Simulation summary

compound  symmetry  system  functional  computed Eg^dir [eV]  lab value
Sn2CGe  R3m, rhombohedral  (11-20) surface plane, t_film = 3.9 Å  DFT (LDA)  0.599  -
NaBH4  P4_2/nmc, tetragonal  (001) surface plane, t_film = 14.5 Å  PBEsol+D3(BJ)  5.783  -
TeSe  C2  (100) surface, 22.3 Å film  HSE06@PBE  0.856  bulk Se0.5Te0.5 (alloy, P3121): optical gap 0.75 eV (approximate, nominal composition, optical absorption)
BN  Fmm2, orthorhombic  freestanding sheet, 3L  rSCAN  4.742  BN (hexagonal (layered), P63/mmc): smallest direct gap 6.42 eV (film, 300 K, photocurrent excitation spectroscopy)
Ge5SiP6  Cm, monoclinic  freestanding sheet, 1-layer  HSE06@PBE  2.537  -
ZnCdP2S6  C2, monoclinic  -  DFT (LDA)  2.221  -
ScGe2SbS5  P3m1, trigonal  -  r2SCAN+rVV10  0.905  -
TiO2(B)  C2/m, monoclinic  -  DFT-PBEsol  2.881  TiO2 (anatase, I41/amd): smallest direct gap 3.5 eV
GeSb2SeTe3  R3m, rhombohedral  -  hybrid DFT (HSE06)  0.575  -
InGaAlAs3  P3m1  (11-20) surface, 8.2 Å film  HSE06@PBE  1.881  -
AlGaS3  C2/m, monoclinic  (010) surface plane, t_film = 7.2 Å  DFT-PBEsol  1.067  -
ordered Ge0.8Si0.2  C2/m, monoclinic  -  HSE06@PBE  0.846  Ge0.8Si0.2 (hexagonal (lonsdaleite, 2H) random alloy, P63/mmc): band gap 0.57 eV (nanostructure, 4 K, photoluminescence)
Cd2AsCl  P3m1, trigonal  (11-20) surface plane, t_film = 9.0 Å  hybrid DFT (HSE06)  1.448  -
AlN  -  (110)-oriented film, approximately 9 Å thick  PBE0@PBE  2.982  -
SiO2  P2_1, monoclinic  (100) surface plane, t_film = 13.0 Å  PBE0@PBE  4.747  bulk SiO2 (P42/mnm): optical gap 8.75 eV (single crystal, 290 K, optical absorption threshold)
MoSeTe  Pnma, orthorhombic  freestanding sheet, 3L  DFT (LDA)  1.117  -
2H-Si0.5Ge0.5  -  (10-10) surface plane, 6.8 Å film with H-terminated surfaces  GLLB-SC  1.692  -
MoSSe  Cm, monoclinic  freestanding sheet, 2L  DFT (LDA)  1.256  -
K2S  Fm-3m, cubic  (111) surface plane, t_film = 17.2 Å  HSEsol  3.046  -
Ge2Si3  C2/m  (001) surface, 5.4 Å film, hydrogen-capped  DFT-PBEsol  2.177  -
beta-ZrNCl  -  -  PBE+D2  2.142  smallest direct gap 3.4 eV (at an unstated temperature, by optical absorption)
ordered Ga0.5Al0.5N  P3m1, trigonal  -  SCAN  3.301  -
MgZn2Te3  P3m1  (11-20) surface, 8.7 Å film  HSE06@PBE  2.842  -
GaAl2AsSb2  Imm2  (010) surface, 19.1 Å film  rSCAN  0.950  -